Relaxed structures from a DFT study of Ti on Al's site in MgAl2O4 (Fd-3m)

They can include metastable forms and reference structures, such as a clean host or a free molecule. Learned potentials proposed many of the starting structures, and made any amorphous part.

A periodic cell (Al23Mg12O48Ti, charge +1), relaxed in r2SCAN with forces of up to 0.11 eV/Å left:
84
Lattice="-8.0847 -4.0424 4.0424 -4.0424 4.0424 8.0847 -4.0424 8.0847 -4.0424" pbc="T T T"
Al -4.033 6.099 -1.983
O -5.934 6.169 -1.917
O -9.987 3.94 -0.104
O -4.147 6.176 -0.097
O -5.952 7.967 -0.111
Al -2.019 2.022 0.005
Al -8.072 4.042 -0.01
Al -6.062 6.063 -0.001
O -3.926 1.91 0.111
O -6.171 4.159 0.112
O -7.976 5.952 0.097
Mg -7.061 1.006 1.013
Mg -11.12 5.06 1.005
Mg -7.053 9.117 0.981
O -3.927 0.108 1.909
O -10.22 1.904 1.905
O -2.13 1.911 1.912
O -7.979 4.144 1.905
O -6.189 5.959 1.915
Al -2.021 0.005 2.019
Al -4.04 2.022 2.021
Al -6.059 4.038 2.023
Al -8.091 6.027 1.983
O -8.188 -0.105 2.133
Al -10.069 0.004 2.057
O -5.951 2.132 2.129
O -12.229 3.94 2.137
O -4.154 3.936 2.132
O -9.988 6.182 2.137
O -8.195 7.972 2.094
Mg -5.053 -1.006 3.02
Mg -9.088 3.024 3.037
Mg -5.022 7.053 3.012
O -8.195 -1.908 3.93
O -9.991 -0.104 3.938
O -4.155 2.132 3.931
O -5.952 3.93 3.932
O -8.197 6.136 3.927
O -10.032 7.972 3.929
Al -8.082 0 4.043
Al -6.062 2.021 4.036
Al -4.039 4.042 4.041
Al -10.142 6.027 4.035
Ti -8.084 8.084 4.041
O -6.173 0.104 4.147
Al -12.135 4.042 4.052
O -10.22 4.146 4.146
O -12.028 5.952 4.149
O -7.97 1.909 4.154
O -6.134 8.199 4.155
O -7.967 10.033 4.159
Mg -11.112 1.006 5.064
Mg -7.052 5.028 5.072
Mg -11.144 9.118 5.072
O -10.208 5.96 5.935
Al -6.097 -0.003 6.028
O -7.978 0.104 5.952
O -6.167 1.896 5.958
O -12.013 4.16 5.954
O -3.931 4.155 5.954
O -7.97 8.197 5.99
Al -8.089 2.02 6.063
Al -10.101 4.038 6.066
Al -12.125 6.064 6.063
O -9.996 2.132 6.174
O -8.192 3.929 6.172
O -14.041 6.167 6.191
O -5.955 6.189 6.169
O -12.237 7.969 6.172
Mg -9.106 -1.006 7.072
Mg -5.07 3.056 7.056
Mg -9.112 7.053 7.103
O -8.193 2.132 7.97
O -9.994 3.935 7.97
O -12.221 6.175 7.977
Al -10.104 2.021 8.085
Al -8.085 4.042 8.086
Al -14.107 6.1 8.092
O -10.215 0.108 8.198
O -12.014 1.91 8.198
O -6.171 4.155 8.195
O -10.212 1.91 9.995
Al -10.107 0.004 10.103
Al -12.119 2.021 10.106

A periodic cell (Al23Mg12O48Ti, charge -1, atomic moments summing to 1.7 μB), relaxed in r2SCAN with forces of up to 0.22 eV/Å left:
84
Lattice="-8.0847 -4.0424 4.0424 -4.0424 4.0424 8.0847 -4.0424 8.0847 -4.0424" pbc="T T T"
Al -4.002 6.108 -1.988
Al -6.065 8.083 -2.009
O -5.946 6.18 -1.912
O -9.943 3.968 -0.133
O -4.167 6.204 -0.069
O -5.982 7.974 -0.096
Al -2.02 2.025 -0.004
Al -8.05 4.042 -0.033
Al -6.061 6.064 -0.001
O -3.931 1.909 0.11
O -6.142 4.154 0.096
O -7.955 5.923 0.069
Mg -7.084 1.017 1.01
Mg -11.151 4.987 0.973
Mg -7.088 9.094 1.031
O -3.936 0.11 1.913
O -2.137 1.911 1.912
O -7.95 4.117 1.86
O -6.178 5.946 1.911
O -8.267 7.885 1.94
O -10.155 1.974 1.971
Al -4.04 2.021 2.021
Al -6.057 4.044 2.009
Al -8.122 6.02 1.988
Al -10.07 0.057 2.055
O -5.944 2.13 2.13
O -4.144 3.933 2.129
O -10.054 6.111 2.071
O -8.164 -0.111 2.157
O -12.257 3.968 2.181
Mg -5.05 -1.017 3.043
Mg -5.071 7.076 3.046
Mg -9.057 3.099 3.068
O -8.282 5.929 3.842
O -8.201 -1.929 3.924
O -4.15 2.134 3.933
O -5.945 3.929 3.931
O -10.186 7.885 3.858
O -9.967 -0.111 3.96
Al -8.082 0 4.042
Al -6.061 2.018 4.047
Al -4.038 4.043 4.04
Al -10.136 6.02 4.004
Ti -8.083 8.085 4.042
O -6.197 0.11 4.124
Al -12.158 4.042 4.074
O -7.965 1.93 4.16
O -10.265 4.117 4.175
O -12.055 5.923 4.169
O -5.98 8.284 4.227
O -7.882 10.24 4.243
Mg -11.115 1.017 5.042
Mg -7.079 5.054 5.046
Mg -11.095 9.094 5.037
O -8.001 0.11 5.927
O -3.929 4.155 5.947
O -10.213 5.946 5.947
Al -6.095 -0.057 6.03
O -6.166 1.898 5.958
O -12.028 4.153 5.982
Al -8.078 2.018 6.064
Al -10.116 4.043 6.068
Al -12.125 6.064 6.063
O -12.222 7.974 6.144
Al -14.135 8.084 6.059
O -7.898 8.284 6.145
O -9.995 2.13 6.181
O -8.194 3.929 6.18
O -14.037 6.181 6.18
O -5.956 6.188 6.169
Mg -9.082 -1.018 7.075
Mg -5.044 3.03 7.082
Mg -9.078 7.076 7.053
O -8.192 2.133 7.975
O -9.997 3.933 7.981
O -12.194 6.204 7.957
Al -10.104 2.021 8.085
Al -8.085 4.042 8.087
Al -14.113 6.107 8.123
O -10.211 0.109 8.188
O -12.016 1.909 8.193
O -6.178 4.156 8.196
O -10.213 1.912 9.989
Al -12.129 2.024 10.104

A periodic cell (Al23Mg12O48Ti, charge -3, atomic moments summing to 1.7 μB), relaxed in r2SCAN with forces of up to 0.15 eV/Å left:
84
Lattice="-8.0847 -4.0424 4.0424 -4.0424 4.0424 8.0847 -4.0424 8.0847 -4.0424" pbc="T T T"
Al -3.97 6.127 -1.979
O -5.947 6.184 -1.926
O -3.754 4.341 -1.811
O -9.945 3.972 -0.159
Al -8.027 4.032 -0.082
O -4.194 6.226 -0.06
O -6.019 7.972 -0.109
Al -1.996 2.031 0.015
O -6.117 4.126 0.027
O -7.96 5.908 0.023
Al -6.061 6.04 -0.033
O -3.923 1.921 0.113
Mg -7.109 1.033 0.994
Mg -11.154 4.952 0.971
Mg -7.109 9.074 1.065
O -7.929 4.082 1.781
O -6.175 5.907 1.841
O -3.946 0.116 1.906
O -2.136 1.913 1.919
Al -8.137 5.997 1.94
O -8.285 7.848 1.938
Al -2.038 -0.006 2.033
Al -4.043 2.028 2.016
O -10.124 2.089 2.002
Al -6.054 4.035 1.97
O -10.106 6.116 2.019
Al -10.116 8.029 2.009
Al -10.032 0.082 2.093
O -5.942 2.13 2.124
O -4.141 3.935 2.124
O -8.117 -0.099 2.204
O -12.283 3.971 2.18
Mg -5.06 -1.002 3.043
Mg -9.017 3.204 3.108
Mg -5.209 7.058 3.107
O -8.413 5.716 3.712
O -10.184 7.849 3.842
O -4.148 2.142 3.936
O -5.957 3.947 3.926
O -8.163 -1.92 3.963
O -9.922 -0.099 4.008
Al -4.056 4.061 4.041
Al -10.184 5.997 3.988
Al -8.057 0.011 4.069
O -6.185 0.138 4.135
Al -6.061 2.044 4.052
Al -12.206 4.031 4.098
O -7.958 1.953 4.168
O -10.343 4.082 4.196
O -12.102 5.908 4.164
Ti -7.969 7.856 4.15
O -7.882 10.157 4.243
Mg -11.13 1.033 5.018
Mg -7.096 5.217 5.027
Mg -11.061 9.074 5.015
O -7.99 0.138 5.94
O -10.282 5.908 5.948
O -6.161 1.909 5.964
O -12.097 4.126 6.007
O -3.919 4.151 5.956
Al -8.073 2.044 6.064
Al -10.154 4.036 6.071
Al -12.157 6.04 6.063
O -12.234 7.972 6.105
O -10 2.13 6.184
O -8.199 3.948 6.169
O -14.05 6.185 6.177
O -5.878 6.176 6.248
Mg -9.018 7.058 6.918
Mg -9.083 -1.003 7.065
Mg -5.027 3.009 7.097
O -12.185 6.228 7.93
O -8.189 2.143 7.977
O -10.001 3.936 7.984
Al -10.109 2.028 8.083
Al -8.084 4.062 8.069
O -10.219 0.117 8.179
O -12.012 1.921 8.202
O -6.169 4.151 8.207
Al -14.104 6.128 8.155
O -13.932 4.344 8.373
O -10.206 1.913 9.989
Al -10.093 -0.005 10.087
Al -12.11 2.031 10.129

A periodic cell (Al23Mg12O48Ti, charge -2, atomic moments summing to 2.3 μB), relaxed in r2SCAN with forces of up to 0.14 eV/Å left:
84
Lattice="-8.0847 -4.0424 4.0424 -4.0424 4.0424 8.0847 -4.0424 8.0847 -4.0424" pbc="T T T"
Al -3.986 6.115 -1.969
Al -6.07 8.083 -1.998
O -5.947 6.191 -1.901
O -9.92 3.978 -0.147
Al -8.03 4.043 -0.053
O -6.001 7.979 -0.083
Al -2.014 2.02 -0.003
O -7.947 5.908 0.045
Al -6.062 6.063 0
O -4.176 6.22 -0.046
O -3.93 1.909 0.106
O -6.122 4.148 0.082
Mg -7.094 1.017 1.009
Mg -11.165 4.942 0.96
Mg -7.11 9.081 1.08
O -7.936 4.107 1.837
O -3.941 0.112 1.913
O -2.138 1.911 1.914
O -6.176 5.936 1.901
O -8.324 7.837 1.86
O -10.125 2.012 1.999
Al -4.04 2.021 2.021
Al -6.053 4.044 1.997
Al -8.137 6.012 1.969
O -10.082 6.072 2.043
Al -10.062 0.069 2.063
O -5.942 2.131 2.127
O -4.139 3.931 2.129
O -8.147 -0.118 2.174
O -12.272 3.978 2.206
Mg -5.05 -1.017 3.054
Mg -9.043 3.143 3.082
Mg -5.12 7.088 3.07
O -8.324 5.878 3.8
O -10.265 7.838 3.801
O -8.195 -1.943 3.93
O -4.15 2.133 3.936
O -5.949 3.938 3.928
O -9.95 -0.118 3.978
Al -8.083 0 4.041
Al -6.067 2.022 4.045
Al -4.042 4.042 4.043
Al -10.156 6.012 3.988
Ti -8.083 8.085 4.042
O -6.215 0.118 4.107
Al -12.177 4.043 4.095
O -7.97 1.942 4.155
O -10.288 4.107 4.189
O -12.08 5.908 4.178
O -5.901 8.332 4.284
O -7.841 10.292 4.284
Mg -11.116 1.017 5.031
Mg -7.091 5.099 5.034
Mg -11.045 9.081 5.015
O -8.018 0.118 5.909
O -6.181 1.905 5.943
O -10.223 5.936 5.949
Al -6.103 -0.069 6.022
O -12.042 4.148 6.003
O -3.926 4.147 5.951
Al -8.08 2.022 6.058
Al -10.127 4.044 6.072
Al -12.124 6.063 6.063
O -12.208 7.979 6.124
Al -14.123 8.083 6.055
O -9.997 2.131 6.182
O -8.197 3.938 6.175
O -14.026 6.191 6.178
O -5.942 6.179 6.183
O -7.841 8.332 6.224
Mg -9.055 7.088 7.005
Mg -9.071 -1.016 7.075
Mg -5.032 2.985 7.093
O -12.171 6.22 7.948
O -8.188 2.133 7.975
O -9.996 3.931 7.985
Al -10.103 2.021 8.084
Al -8.082 4.042 8.083
Al -14.094 6.115 8.139
O -10.212 0.111 8.184
O -12.019 1.909 8.195
O -6.174 4.147 8.199
O -10.211 1.911 9.986
Al -12.128 2.02 10.111

A periodic cell (Al23Mg12O48Ti, atomic moments summing to 0.9 μB), relaxed in r2SCAN with forces of up to 0.16 eV/Å left:
84
Lattice="-8.0847 -4.0424 4.0424 -4.0424 4.0424 8.0847 -4.0424 8.0847 -4.0424" pbc="T T T"
Al -4.019 6.096 -1.987
Al -6.062 8.086 -2.017
O -5.94 6.174 -1.914
O -9.972 3.953 -0.12
O -4.157 6.193 -0.081
O -5.964 7.973 -0.106
Al -2.02 2.02 0.003
Al -8.066 4.041 -0.018
Al -6.062 6.064 0
O -3.929 1.908 0.112
O -6.159 4.154 0.105
O -7.966 5.935 0.081
Mg -7.074 1.012 1.012
Mg -11.133 5.029 0.994
Mg -7.074 9.103 1.003
O -3.931 0.108 1.913
O -10.185 1.935 1.933
O -2.132 1.912 1.914
O -7.965 4.133 1.885
O -6.183 5.953 1.913
Al -4.04 2.021 2.021
Al -6.06 4.041 2.017
Al -8.104 6.031 1.986
O -8.233 7.924 2.01
O -8.184 -0.109 2.14
Al -10.082 0.025 2.06
O -5.949 2.13 2.128
O -4.15 3.935 2.129
O -10.023 6.15 2.109
O -12.242 3.952 2.156
Mg -5.05 -1.013 3.033
Mg -9.074 3.056 3.048
Mg -5.048 7.066 3.027
O -8.197 -1.919 3.926
O -4.152 2.135 3.93
O -5.95 3.933 3.932
O -8.234 6.049 3.881
O -10.067 7.941 3.9
O -9.978 -0.111 3.955
Al -8.083 0 4.042
Al -6.061 2.023 4.039
Al -4.04 4.044 4.038
Al -10.13 6.023 4.02
Ti -8.083 8.085 4.042
O -6.187 0.111 4.13
Al -12.142 4.044 4.06
O -7.968 1.919 4.158
O -10.236 4.132 4.162
O -12.033 5.944 4.159
O -6.098 8.229 4.184
O -7.931 10.12 4.203
Mg -11.115 1.013 5.052
Mg -7.07 5.044 5.058
Mg -11.118 9.103 5.057
O -7.981 0.109 5.944
O -3.931 4.154 5.948
O -10.208 5.955 5.942
Al -6.083 -0.025 6.024
O -6.166 1.899 5.956
O -12.018 4.158 5.968
Al -8.082 2.021 6.065
Al -10.106 4.04 6.068
Al -12.125 6.064 6.063
O -7.933 8.246 6.074
O -9.995 2.129 6.178
O -8.192 3.93 6.178
O -14.042 6.172 6.185
O -5.957 6.186 6.17
O -12.232 7.969 6.159
Mg -9.091 -1.012 7.072
Mg -5.052 3.041 7.069
Mg -9.091 7.066 7.081
O -8.192 2.13 7.975
O -9.994 3.934 7.977
O -12.217 6.183 7.968
Al -10.104 2.021 8.085
Al -8.084 4.041 8.089
Al -14.12 6.105 8.106
O -10.213 0.108 8.192
O -12.016 1.912 8.194
O -6.173 4.152 8.195
O -10.213 1.913 9.992
Al -10.102 0.002 10.101
Al -12.126 2.022 10.104

A periodic cell (Al23Mg12O48Ti, charge -2, atomic moments summing to 2.2 μB), relaxed in r2SCAN with forces of up to 0.21 eV/Å left:
84
Lattice="-8.0847 -4.0424 4.0424 -4.0424 4.0424 8.0847 -4.0424 8.0847 -4.0424" pbc="T T T"
Al -3.981 6.114 -1.982
O -5.948 6.179 -1.925
O -3.772 4.317 -1.817
O -9.951 3.965 -0.152
Al -8.038 4.036 -0.068
O -4.189 6.223 -0.059
O -6.01 7.973 -0.109
Al -2.003 2.03 0.009
O -6.126 4.138 0.049
O -7.961 5.913 0.035
Al -6.063 6.049 -0.024
O -3.927 1.918 0.105
Mg -7.106 1.028 1
Mg -11.153 4.963 0.972
Mg -7.107 9.079 1.049
O -7.937 4.094 1.801
O -3.945 0.116 1.906
O -2.138 1.913 1.916
O -6.18 5.922 1.867
O -8.277 7.861 1.939
Al -2.035 -0.006 2.029
Al -4.043 2.028 2.014
O -10.131 2.054 1.994
Al -6.057 4.04 1.981
Al -8.137 6.007 1.952
O -10.093 6.114 2.032
Al -10.115 8.034 2.011
Al -10.039 0.08 2.085
O -5.944 2.133 2.125
O -4.143 3.937 2.123
O -8.126 -0.103 2.198
O -12.277 3.965 2.174
Mg -5.059 -1.004 3.043
Mg -9.029 3.174 3.095
Mg -5.162 7.071 3.085
O -8.383 5.756 3.741
O -10.184 7.862 3.848
O -8.175 -1.927 3.95
O -4.149 2.144 3.933
O -5.955 3.949 3.929
O -9.927 -0.103 3.999
Al -4.051 4.057 4.039
Al -10.173 6.007 3.988
Al -8.059 0.007 4.066
O -6.186 0.134 4.136
Al -6.061 2.039 4.052
Al -12.193 4.035 4.087
Ti -7.98 7.877 4.142
O -7.958 1.952 4.167
O -10.324 4.093 4.187
O -12.09 5.913 4.163
O -7.886 10.148 4.239
Mg -11.125 1.028 5.02
Mg -7.093 5.167 5.032
Mg -11.076 9.079 5.018
O -7.99 0.134 5.939
O -10.257 5.922 5.944
O -6.159 1.911 5.966
O -12.076 4.138 5.998
O -3.926 4.152 5.953
Al -8.073 2.039 6.064
Al -10.144 4.04 6.067
Al -12.148 6.049 6.061
O -12.234 7.973 6.114
O -10 2.133 6.182
O -8.196 3.949 6.17
O -14.05 6.18 6.177
O -5.902 6.181 6.223
Mg -9.04 7.071 6.964
Mg -9.083 -1.004 7.065
Mg -5.025 3.012 7.099
O -12.184 6.224 7.935
O -8.192 2.144 7.975
O -10.002 3.937 7.982
Al -10.111 2.028 8.082
Al -8.086 4.057 8.074
Al -14.107 6.114 8.144
O -10.219 0.116 8.18
O -12.02 1.918 8.198
O -6.172 4.152 8.2
O -13.94 4.317 8.353
O -10.209 1.913 9.987
Al -10.096 -0.005 10.09
Al -12.116 2.03 10.122

A periodic cell (Al51Mg26O104Ti, charge +1), relaxed in r2SCAN with forces of up to 0.16 eV/Å left:
182
Lattice="12.1271 4.0424 0 4.0424 0 12.1271 0 -12.1271 4.0424" pbc="T T T"
Mg 9.1 1.007 1.008
O 1.91 -2.133 1.912
O 9.997 -2.128 1.912
O 4.147 0.099 1.905
O 12.236 0.111 1.915
Al 2.022 -4.041 2.024
Al 8.086 -2.02 2.02
Al 6.067 -0.007 2.02
Al 12.126 2.021 2.022
O 3.934 -4.151 2.132
O 6.174 -1.911 2.13
O 7.975 -0.106 2.13
O 10.213 2.131 2.131
Mg 7.078 -5.049 3.027
Mg 3.033 -1.022 3.032
Mg 11.115 -1.009 3.035
O 6.175 -8.2 3.932
O 3.93 -5.952 3.932
O 12.013 -5.953 3.931
O 2.131 -4.153 3.938
O 10.21 -4.153 3.93
O 7.974 -1.912 3.931
O 6.174 -0.113 3.929
O 12.014 2.129 3.931
Al 8.088 -8.087 4.04
Al 2.02 -6.06 4.036
Al 10.101 -6.065 4.04
Al 4.044 -4.04 4.04
Al 12.113 -4.042 4.03
Al 6.066 -2.025 4.041
Al 8.087 -0.004 4.043
Al 10.105 2.017 4.043
O 4.147 -10.223 4.143
O 1.905 -7.979 4.141
O 1.905 0.099 4.148
O 9.996 -7.974 4.151
O 8.189 -6.174 4.152
O 5.956 -3.937 4.154
O 4.155 -2.133 4.154
O 12.239 -2.132 4.153
O 9.996 0.109 4.154
O 8.196 1.909 4.156
Mg 1.002 -11.124 5.045
Mg 5.077 -7.052 5.025
Mg 9.093 -3.031 5.052
Mg 5.076 0.982 5.075
Mg 13.134 1.013 5.051
O 12.226 -3.937 5.946
O 5.934 -10.213 5.958
Al 4.032 -10.147 6.023
Al 1.981 -8.094 6.023
O 8.194 -7.973 5.951
O 1.915 -6.193 5.957
O 9.994 -6.174 5.952
O 4.157 -3.931 5.954
O 5.955 -2.13 5.954
O 8.191 0.111 5.955
O 9.998 1.911 5.955
O 3.929 -8.199 6.132
Al 10.106 -8.086 6.061
Al 8.091 -6.063 6.059
Al 6.066 -4.035 6.061
Al 4.043 -2.021 6.064
Al 12.119 -2.018 6.062
Al 10.107 0 6.064
Al 8.093 2.018 6.066
Al 14.146 4.035 6.066
O 2.131 -9.994 6.174
O 12.016 -8.196 6.175
O 6.171 -5.957 6.193
O 7.975 -4.154 6.175
O 2.13 -1.913 6.173
O 10.215 -1.911 6.172
O 3.928 -0.112 6.174
O 12.022 -0.111 6.172
Mg 7.103 -9.119 7.053
Mg 11.106 -5.053 7.073
Mg 3.009 -5.025 7.052
Mg 7.078 -1.012 7.076
O 3.927 -10.038 7.97
O 2.089 -8.2 7.971
O 10.212 -8.198 7.974
O 7.987 -5.947 7.979
O 6.181 -4.141 7.98
O 3.93 -1.91 7.974
O 12.017 -1.909 7.971
O 10.217 -0.109 7.973
Al 1.979 -10.147 8.075
Ti 4.043 -8.085 8.085
Al 12.114 -8.097 8.086
Al 6.105 -6.023 8.095
Al 8.098 -4.03 8.084
Al 10.106 -2.017 8.084
Al 4.041 -0.002 8.087
Al 12.125 0.004 8.084
Al 14.147 2.025 8.086
O 5.996 -7.97 8.199
O 12.225 -6.18 8.19
O 4.158 -6.132 8.199
O 9.999 -3.929 8.196
O 8.198 -2.129 8.196
O 5.954 0.11 8.19
O 14.038 0.113 8.198
O 12.238 1.912 8.196
Mg 9.105 -7.074 9.097
Mg 5.053 -3.02 9.095
Mg 13.11 -3.008 9.117
Mg 9.097 1.01 9.092
O 4.156 -7.971 10.038
O 12.237 -7.973 9.995
O 5.954 -6.175 9.995
O 14.042 -6.17 9.976
O 8.196 -3.931 9.995
O 9.999 -2.131 9.996
O 4.151 0.109 9.996
O 12.238 0.106 9.997
O 14.038 1.912 9.998
Al 6.104 -8.076 10.146
Al 12.121 -6.064 10.11
Al 4.053 -6.023 10.146
Al 10.106 -4.041 10.109
Al 8.086 -2.02 10.106
Al 6.063 -0.001 10.104
Al 14.146 0.008 10.107
Al 12.127 2.02 10.107
O 6.17 -9.977 10.213
O 7.986 -8.19 10.224
O 10.218 -5.953 10.217
O 12.018 -4.154 10.218
O 3.939 -4.141 10.223
O 6.175 -1.909 10.216
O 14.279 -1.914 10.212
O 7.976 -0.11 10.212
O 10.216 2.128 10.215
Mg 3.009 -9.118 11.145
Mg 11.119 -9.097 11.118
Mg 7.082 -5.045 11.125
Mg 11.113 -1.007 11.119
Mg 15.158 3.033 11.117
O 7.974 -9.995 12.017
O 6.18 -8.19 12.028
O 14.256 -8.19 12.015
O 12.023 -5.953 12.017
O 3.938 -5.946 12.027
O 10.216 -4.152 12.018
O 7.976 -1.915 12.015
O 6.174 -0.111 12.016
O 14.261 -0.112 12.014
O 12.016 2.128 12.021
Al 6.065 -10.11 12.134
Al 8.099 -8.085 12.139
Al 10.111 -6.062 12.129
Al 4.043 -4.029 12.14
Al 12.125 -4.04 12.129
Al 6.064 -2.021 12.128
Al 14.146 -2.019 12.134
Al 8.085 -0.013 12.115
Al 10.109 2.019 12.12
O 4.155 -10.218 12.238
O 10.002 -7.974 12.239
O 8.198 -6.173 12.239
O 5.953 -3.931 12.24
O 14.038 -3.927 12.238
O 4.152 -2.127 12.239
O 12.239 -2.127 12.233
O 9.994 0.112 12.24
Mg 5.053 -7.073 13.147
Mg 13.134 -7.078 13.142
Mg 9.097 -3.033 13.138
O 5.953 -10.217 14.037
O 8.198 -7.974 14.041
O 9.998 -6.174 14.04
O 12.237 -3.929 14.036
Al 4.04 -10.109 14.149
Al 10.11 -8.087 14.148
Al 8.087 -6.06 14.148
Al 14.145 -4.041 14.148
O 3.929 -8.195 14.256
O 12.017 -8.198 14.261
O 6.174 -5.952 14.259
O 14.256 -5.953 14.256
Mg 7.075 -9.096 15.149

A periodic cell (Al51Mg26O104Ti, charge -1, atomic moments summing to 1.7 μB), relaxed in r2SCAN:
182
Lattice="12.1271 4.0424 0 4.0424 0 12.1271 0 -12.1271 4.0424" pbc="T T T"
Mg 9.079 1.015 1.016
O 1.912 -2.12 1.921
O 9.99 -2.132 1.913
O 4.157 0.059 1.86
O 12.234 0.128 1.928
Al 2.023 -4.031 2.03
Al 8.084 -2.022 2.022
Al 6.059 -0.004 2.016
Al 12.122 2.028 2.033
O 3.937 -4.146 2.137
O 6.179 -1.915 2.133
O 7.972 -0.112 2.135
O 10.202 2.126 2.133
Mg 7.079 -5.046 3.04
Mg 3.034 -0.989 3.038
Mg 11.107 -1.002 3.024
O 6.175 -8.196 3.94
O 11.999 -5.96 3.908
O 3.934 -5.949 3.937
O 10.201 -4.153 3.909
O 2.133 -4.15 3.935
O 7.974 -1.911 3.934
O 6.171 -0.112 3.933
O 11.992 2.118 3.941
Al 8.081 -8.087 4.048
Al 2.017 -6.067 4.038
Al 10.1 -6.066 4.033
Al 4.043 -4.04 4.049
Al 12.105 -4.036 4.012
Al 6.061 -2.017 4.043
Al 8.075 -0.001 4.046
Al 10.087 2.016 4.043
O 4.156 -10.263 4.108
O 1.866 -7.973 4.105
O 8.195 -6.176 4.15
O 12.229 -2.116 4.139
O 9.993 -7.981 4.151
O 5.955 -3.926 4.153
O 4.15 -2.127 4.152
O 1.856 0.06 4.161
O 9.985 0.107 4.152
O 8.183 1.907 4.156
Mg 0.962 -11.164 5.008
Mg 9.11 -3.024 5.044
Mg 5.045 1.018 5.05
Mg 13.137 1.013 5.05
Mg 5.044 -7.079 5.071
O 5.945 -10.227 5.946
O 1.907 -6.188 5.944
O 10 -6.176 5.945
O 12.193 -3.93 5.903
O 5.955 -2.125 5.95
Al 3.996 -10.152 6.028
O 3.85 -8.284 5.979
Al 1.976 -8.141 6.017
O 8.189 -7.976 5.954
O 4.154 -3.928 5.954
O 8.192 0.108 5.957
O 9.992 1.903 5.956
O 2.067 -10.06 6.109
Al 10.093 -8.088 6.068
Al 8.09 -6.057 6.065
Al 6.072 -4.037 6.067
Al 4.043 -2.021 6.064
Al 12.13 -2.024 6.055
Al 10.106 0 6.064
Al 14.139 4.037 6.061
O 11.993 -8.206 6.178
O 6.184 -5.942 6.18
O 7.99 -4.142 6.153
O 2.13 -1.918 6.177
O 10.22 -1.903 6.171
O 3.93 -0.114 6.174
O 12.02 -0.107 6.169
Mg 7.054 -9.089 7.085
Mg 3.039 -5.06 7.077
Mg 11.132 -5.059 7.07
Mg 7.075 -1.013 7.077
O 3.841 -10.225 7.885
O 1.935 -8.284 7.89
Al 1.984 -10.152 8.041
O 10.188 -8.207 7.982
O 8.019 -5.908 7.966
O 6.229 -4.102 7.966
O 3.934 -1.915 7.975
O 12.029 -1.906 7.971
O 10.226 -0.106 7.975
Ti 4.041 -8.084 8.086
Al 12.095 -8.105 8.099
Al 6.1 -6.018 8.129
Al 8.117 -4.022 8.07
Al 10.125 -2.015 8.084
Al 4.041 -0.002 8.078
Al 12.137 0.001 8.08
Al 14.151 2.018 8.085
O 12.192 -6.219 8.203
O 10.023 -3.92 8.188
O 8.22 -2.117 8.186
O 5.952 0.107 8.192
O 14.041 0.112 8.194
O 12.238 1.911 8.193
O 6.148 -7.885 8.279
O 4.244 -5.944 8.285
Mg 9.08 -7.068 9.1
Mg 5.051 -3.053 9.089
Mg 13.158 -3.038 9.085
Mg 9.104 1.003 9.103
O 12.222 -7.985 10.017
O 14.028 -6.185 9.99
O 8.219 -3.921 9.992
O 10.01 -2.126 9.993
O 4.147 0.104 9.99
O 12.241 0.112 9.992
O 14.033 1.916 9.995
Al 8.081 -10.102 10.115
O 6.018 -6.109 10.06
Al 12.122 -6.07 10.104
Al 4.089 -6.017 10.142
Al 10.119 -4.039 10.101
Al 8.09 -2.027 10.094
Al 6.062 -0.011 10.097
Al 14.154 0.005 10.111
Al 12.127 2.022 10.105
O 6.177 -9.982 10.225
Al 6.108 -8.027 10.153
O 4.235 -7.885 10.191
O 10.212 -5.951 10.224
O 12.023 -4.151 10.215
O 6.173 -1.923 10.206
O 14.267 -1.899 10.224
O 7.978 -0.127 10.2
O 10.222 2.132 10.214
O 8.018 -8.196 10.266
O 3.927 -4.101 10.267
Mg 3.04 -9.09 11.099
Mg 11.102 -9.104 11.125
Mg 11.133 -1.014 11.11
Mg 15.155 3.026 11.112
Mg 7.123 -5.005 11.162
O 7.983 -10.011 12.03
O 14.257 -8.201 12.017
O 12.017 -5.951 12.02
O 10.219 -4.147 12.019
O 7.98 -1.929 12.001
O 6.17 -0.128 11.998
O 14.24 -0.098 12.028
O 12.015 2.131 12.015
Al 6.068 -10.102 12.131
O 6.218 -8.197 12.064
Al 10.112 -6.061 12.136
O 3.928 -5.906 12.061
Al 12.13 -4.04 12.121
Al 6.064 -2.021 12.127
Al 14.153 -2.014 12.128
Al 8.094 -0.023 12.103
Al 10.101 2.014 12.126
O 4.151 -10.22 12.232
Al 8.107 -8.09 12.157
Al 4.034 -4.018 12.151
O 14.037 -3.931 12.229
O 12.239 -2.131 12.239
O 10.015 0.099 12.226
O 10.011 -7.974 12.26
O 8.213 -6.167 12.262
O 5.957 -3.914 12.256
O 4.148 -2.113 12.253
Mg 5.056 -7.068 13.127
Mg 13.133 -7.081 13.13
Mg 9.1 -3.026 13.143
O 5.95 -10.226 14.041
O 12.234 -3.933 14.033
Al 4.037 -10.108 14.135
O 8.207 -7.975 14.063
O 10.006 -6.168 14.052
Al 14.142 -4.046 14.132
O 3.92 -8.194 14.234
Al 10.112 -8.081 14.164
Al 8.091 -6.062 14.162
O 14.248 -5.959 14.245
O 12.02 -8.194 14.264
O 6.176 -5.943 14.255
Mg 7.071 -9.101 15.169
